When Bi₆WO₁₂ (R3̄) is calculated with HSE06 with spin-orbit coupling, the excess of the least direct gap over the band gap by HSE06 with spin-orbit coupling is 0.35 eV and the narrowing of HSE06's band gap by spin-orbit coupling is 0.59 eV.
We ran r²SCAN on ScGa₃N₄ (Cm) and found that its bulk modulus is 178 GPa.
When PtIn₁₂V₃O₂₈ (P1) is calculated with r²SCAN, the volume is 11.9 Å³/atom.
We ran r²SCAN+rVV10 on InAsSe (Pnma) and found that its energy of the cheapest swap of two unlike atoms is 2.13 eV.
We ran r²SCAN+rVV10 on a LaIn₃I₆(103̄) slab (P2₁/c) and found that its surface energy is 0.22 J/m2.
When CuAu-I-type MnPd is calculated with r²SCAN, the mean energy of a set of vacancies is 1.37 eV.
We ran HSE on Sr3TiO5 (I4/mcm) and found that its calculated least direct gap is 4.61 eV.
We ran r²SCAN+rVV10 on a Ba₃PdSb₂(102) slab (Pnma) (remark: may be polar) and found that its surface energy is 0.72 J/m2.
We ran RPA, on RPBE's structures on the (110) surface of Ni2TiSi (Fm-3m) (sites: 1) and found that its adsorption energy of OH in the RPA is -1.77 eV, its adsorption energy of H2O in the RPA is -0.98 eV and its adsorption energy of OH less that of H2O in the RPA is -0.79 eV.
We ran r²SCAN+rVV10 on HfBi₄ (P4/mcc) and found that its net moment is 0.00 μB/atom.
When beta-As₂Te₃ (R3̄m) is calculated with r²SCAN+D4, the volume is 28.5 Å³/atom. In the lab, As2Te3 (C2/m) shows a volume of 28.35 Å³/atom (300 K, diffraction).
We ran a search for surface states (r²SCAN) on orthorhombic BeSiN₂ (face: (1 2 0)) and found that its calculated gap at the face is 2.81 eV.
We ran optB86b-vdW on Al₂Te₃ (Pmmn) and found that its density is 4.43 g/cm³ and its energy above competing phases is 15 meV/atom. When Al2Te3 (hexagonal) is measured, the density is 4.5 g/cm³ (298 K).
We ran r²SCAN+rVV10 on an InPS₄(301) slab (I4̄) and found that its surface energy is 0.51 J/m2.
When a NbPtSi(001) slab (Pnma) is calculated with r²SCAN, the work function is 4.51 eV.
We ran r²SCAN+U, for its lowest face on Mn₁₃Al₄Ge₂Sb₂O₂₈ (C2/m) and found that its surface energy is 0.39 J/m² and its ionisation energy of the face is 5.34 eV.
When Zr₃Ir₂Zn (Pmma) is calculated with r²SCAN, the elongation of the equilibrium shape is 1.14, the flatness of the equilibrium shape is 1, the share of the equilibrium shape on its main form of face is 50 %, the mean surface energy of the equilibrium shape is 1.709 J/m², the formation energy of a 5 nm particle is -0.477 eV per atom and the sphericity of the equilibrium shape is 0.93.
When ZnMn₁₅O₄F₂₄ (Cm) is calculated with r²SCAN+U (remark: the magnetic order is undecided), the largest atomic moment is 4.22 μB, the magnetisation is 0.11 T and the lead of parallel spins over the best other order is -22 meV per magnetic atom.
When the (112) surface of CaCu4Ga2 (I4/mmm) is calculated with RPBE (remark: relaxed again to a volume 8% larger than its try's), the adsorption energy of N by RPBE is 0.65 eV.
When stannite Cu₂ZnGeS₄ is calculated with DD-RSH-CAM with spin-orbit coupling, the calculated band gap is 2.25 eV. When it is measured, the band gap is 2.25 eV (stannite, 300 K, direct).
When BiSbTe3 (R3m) is calculated with HSE, the calculated least direct gap is 0.64 eV and the calculated band gap with spin-orbit coupling is 0.06 eV.
We ran r²SCAN on calcite-type AlBO₃ and found that its bulk modulus is 227 GPa. In experiments on it, the bulk modulus is 207.2 GPa (synchrotron powder XRD in a diamond anvil cell at room temperature).
We ran RPBE on a Ca₂Pd₆Sb(0001) slab (R3̄m) (slab: large) and found that its adsorption energy of H by RPBE is -0.598 eV, its adsorption energy of CO by RPBE is -1.75 eV and its adsorption energy of H less that of CO by RPBE is 1.15 eV.
We ran r²SCAN on Zr2Cl (P-3m1) (remark: the magnetic order is undecided) and found that its net moment is 0.00 μB/atom.